Compound	Symmetry	System	Theory	Remark	Result	observed
CdInTi10	C2/m, monoclinic	-	DFT (r2SCAN)	-	cell length a 8.358 Å; lattice constant b 8.279 Å; lattice parameter c 6.498 Å; density 5.506 g/cc; average nearest-neighbor distance 2.868 Å; lattice parameter β (conventional cell) 108.8 deg	-
Al3PAs2	Imm2	-	DFT (r2SCAN)	-	cell length a 3.967 Å; lattice constant b 11.89 Å; lattice parameter c 5.604 Å; density 3.288 g/cc; average nearest-neighbor distance 2.401 Å; d_min(P–first shell) 2.373 Å	-
fluorite-type AuIn2	-	-0.8% uniaxial strain along [111]	DFT (r2SCAN)	-	cell length a 6.572 Å; density 9.984 g/cc; average nearest-neighbor distance 2.837 Å; d_min(Au–first shell) 2.837 Å; first-shell Au bond distance (max.) 2.849 Å; average transverse strain 0.319 %	unstrained AuIn2 (Fm-3m): density 10.3 g/cm³; unstrained AuIn2 (fluorite type, Fm-3m): a = 6.515 Å
Ag2Se3Si	P21/c, monoclinic	-3.6% uniaxial strain along [010]	hybrid DFT (HSE06)	-	cell length a 7.042 Å; lattice constant b 6.750 Å; lattice parameter c 14.11 Å; density 5.382 g/cc; average nearest-neighbor distance 2.397 Å; d_min(Si–first shell) 2.242 Å	-
Pb5SrTe6	C2/m, monoclinic	at 4.5 GPa	DFT (r2SCAN)	-	cell length a 7.812 Å; lattice constant b 13.52 Å; lattice parameter c 7.808 Å; density 8.067 g/cc; average nearest-neighbor distance 3.175 Å; d_min(Te–first shell) 3.165 Å	-
aluminum antimonide	F-43m, cubic	+2% biaxial strain in the (111) plane	DFT (r2SCAN)	-	cell length a 6.246 Å; density 4.056 g/cc; average nearest-neighbor distance 2.681 Å; d_min(Sb–first shell) 2.681 Å; first-shell Sb bond distance (max.) 2.713 Å; ε_⊥ (normal to the (111) plane) -0.990 %	unstrained AlSb (cubic, F-43m): density 4.26 g/cm³ (298 K); unstrained AlSb (sphalerite, F-43m): a = 6.136 Å (298 K)
Mg2P2Sr	P-3m1, trigonal	-	DFT (r2SCAN)	-	cell length a 4.298 Å; lattice parameter c 7.257 Å; density 2.835 g/cc; average nearest-neighbor distance 2.706 Å	-
AuCoCuSn	P3m1, trigonal	at 10 GPa	DFT (r2SCAN)	-	cell length a 3.884 Å; lattice parameter c 4.821 Å; density 11.55 g/cc; average nearest-neighbor distance 2.455 Å; d_min(Au–first shell) 2.531 Å; first-shell Au bond distance (max.) 2.559 Å	-
NiAs-type IrSn	-	+0.5% biaxial strain in the (11-20) plane	DFT (r2SCAN)	-	cell length a 4.000 Å; lattice parameter c 5.657 Å; density 13.25 g/cc; average nearest-neighbor distance 2.702 Å; d_min(Ir–first shell) 2.702 Å; first-shell Ir bond distance (max.) 2.829 Å	unstrained IrSn (NiAs type, P63/mmc): a = 3.988, c = 5.567 Å (298 K)
Zr4PdAg	P4/mmm	-	DFT (r2SCAN)	-	cell length a 3.296 Å; lattice parameter c 11.42 Å; density 7.753 g/cc; average nearest-neighbor distance 2.959 Å; average distance from Pd to its 8 nearest neighbors 2.900 Å	-
MgNZr3	Pmmm, orthorhombic	-	DFT (r2SCAN)	-	cell length a 3.330 Å; lattice constant b 4.427 Å; lattice parameter c 6.490 Å; density 5.415 g/cc; average nearest-neighbor distance 2.435 Å; d_min(Zr–first shell) 2.213 Å	-
Mo2SSe7W2	Cm, monoclinic	-	r2SCAN+D3(BJ)	-	cell length a 26.57 Å; lattice constant b 3.282 Å; lattice parameter c 5.684 Å; density 7.848 g/cc; average nearest-neighbor distance 2.495 Å; lattice parameter β (conventional cell) 102.3 deg	-
O3-type sodium cobalt oxide	-	-1% biaxial strain in the (0001) plane	DFT (PBEsol)	-	cell length a 2.862 Å; lattice parameter c 15.54 Å; density 5.148 g/cc; average nearest-neighbor distance 2.016 Å; d_min(O–first shell) 1.917 Å; first-shell O bond distance (max.) 1.917 Å	unstrained NaCoO2 (rhombohedral, ABCABC oxygen packing, R-3m): a = 2.88, c = 15.58 Å (powder)
CoCuRuTi3	P4mm, tetragonal	-	DFT (r2SCAN)	-	cell length a 3.026 Å; lattice parameter c 9.085 Å; density 7.330 g/cc; average nearest-neighbor distance 2.608 Å; average distance from Co to its 8 nearest neighbors 2.584 Å	-
Pb4SSe2Te	P4/mmm, tetragonal	-	DFT (r2SCAN)	-	cell length a 4.410 Å; lattice parameter c 12.44 Å; density 7.868 g/cc; average nearest-neighbor distance 3.034 Å; d_min(Te–first shell) 3.119 Å; first-shell Te bond distance (max.) 3.269 Å	-
AsF5ORb2	I4mm, tetragonal	-	DFT (r2SCAN)	-	cell length a 5.905 Å; lattice parameter c 8.991 Å; density 3.781 g/cc; average nearest-neighbor distance 2.037 Å; d_min(Rb–first shell) 2.991 Å; first-shell Rb bond distance (max.) 3.154 Å	-
AlCaDyIr2	C2, monoclinic	-	DFT (PBEsol)	-	cell length a 6.967 Å; lattice constant b 8.629 Å; lattice parameter c 4.001 Å; density 10.35 g/cc; average nearest-neighbor distance 2.689 Å; average distance from Dy to its 15 nearest neighbors 3.256 Å	-
InLiSSe	I212121, orthorhombic	-	DFT (r2SCAN)	-	cell length a 5.784 Å; lattice constant b 5.907 Å; lattice parameter c 11.47 Å; density 3.946 g/cc; average nearest-neighbor distance 2.484 Å; d_min(Se–first shell) 2.551 Å	-
Na2Rh	Fm-3m, cubic	-	DFT (r2SCAN)	-	cell length a 6.906 Å; density 3.002 g/cc; average nearest-neighbor distance 2.991 Å; d_min(Na–first shell) 2.991 Å; first-shell Na bond distance (max.) 2.991 Å	-
AgAuF6	R-3, rhombohedral	-	hybrid DFT (HSE06)	doubtful: two programs disagree under PBEsol	cell length a 5.773 Å	a = 5.283, c = 15.053 Å
Na2AuCoO4	Cm	+1.5% biaxial strain in the (100) plane	hybrid DFT (HSE06)	-	cell length a 5.631 Å; lattice constant b 3.729 Å; lattice parameter c 11.24 Å; density 5.149 g/cc; average nearest-neighbor distance 1.986 Å; d_min(Na–first shell) 2.345 Å	-
InIrO4	P21/c, monoclinic	-	DFT (r2SCAN)	-	cell length a 5.710 Å; lattice constant b 4.695 Å; lattice parameter c 5.533 Å; density 8.766 g/cc; average nearest-neighbor distance 1.966 Å; lattice parameter β (conventional cell) 108.6 deg	-
MoPt2	Immm, orthorhombic	-0.8% biaxial strain in the (100) plane	DFT (r2SCAN)	-	cell length a 2.778 Å; lattice constant b 3.924 Å; lattice parameter c 8.239 Å; density 17.98 g/cc; average nearest-neighbor distance 2.717 Å; d_min(Mo–first shell) 2.756 Å	MoPt2 (Immm): a = 2.765, b = 3.938, c = 8.296 Å (diffraction, on the paper's own axes)
HgMgSe4Zn2	P-4m2, tetragonal	-4.5% biaxial strain in the (001) plane	hybrid DFT (HSE06)	-	cell length a 3.963 Å; lattice parameter c 12.46 Å; density 5.696 g/cc; average nearest-neighbor distance 2.487 Å; d_min(Mg–first shell) 2.545 Å; first-shell Mg bond distance (max.) 2.545 Å	-
Al4As4CdS	R3m, rhombohedral	+0.5% biaxial strain in the (10-10) plane	DFT (PBEsol)	-	cell length a 4.018 Å; lattice parameter c 49.72 Å; density 3.940 g/cc; average nearest-neighbor distance 2.432 Å; d_min(Cd–first shell) 2.557 Å; first-shell Cd bond distance (max.) 2.576 Å	-
AgTe2S	Cm	-	DFT (r2SCAN)	-	cell length a 8.163 Å; lattice constant b 3.887 Å; lattice parameter c 7.188 Å; density 6.112 g/cc; average nearest-neighbor distance 2.535 Å; lattice parameter β (conventional cell) 109.7 deg	-
Al4PAs2Sb	Pmm2	-	DFT (r2SCAN)	-	cell length a 4.064 Å; lattice constant b 8.147 Å; lattice parameter c 5.734 Å; density 3.591 g/cc; average nearest-neighbor distance 2.445 Å	-
SnGe	C2/m	at 8 GPa	DFT (r2SCAN)	-	cell length a 13.77 Å; lattice constant b 4.175 Å; lattice parameter c 7.242 Å; density 6.193 g/cc; average nearest-neighbor distance 2.469 Å; d_min(Ge–first shell) 2.381 Å	-
thorium dioxide	Fm-3m, cubic	-0.75% uniaxial strain along [111]	DFT (r2SCAN)	-	cell length a 5.598 Å; density 9.998 g/cc; average nearest-neighbor distance 2.411 Å; d_min(Th–first shell) 2.411 Å; first-shell Th bond distance (max.) 2.428 Å; average transverse strain 0.252 %	unstrained ThO2 (cubic, Fm-3m): a = 5.59 Å; unstrained ThO2 (face-centred cubic, Fm-3m): density 10 g/cm³
Cd4Mg2SSe4Te	C2/m, monoclinic	-	DFT (r2SCAN)	-	cell length a 6.942 Å; lattice constant b 12.02 Å; lattice parameter c 6.918 Å; density 5.941 g/cc; average nearest-neighbor distance 2.747 Å; lattice parameter β (conventional cell) 109.4 deg	-
CdK2S4Sn	C2, monoclinic	+1.6% uniaxial strain along [010]	DFT (r2SCAN)	-	cell length a 9.525 Å; lattice constant b 9.050 Å; lattice parameter c 7.148 Å; density 3.151 g/cc; average nearest-neighbor distance 2.611 Å; d_min(K–first shell) 3.042 Å	unstrained CdK2S4Sn (monoclinic): density 3.209 g/cm³ (calculated from lattice parameters, X-ray)
ordered Sn0.25Ge0.125Si0.625	R3m, rhombohedral	-	DFT (r2SCAN)	-	cell length a 4.061 Å; lattice parameter c 40.05 Å; density 3.923 g/cc; average nearest-neighbor distance 2.433 Å	-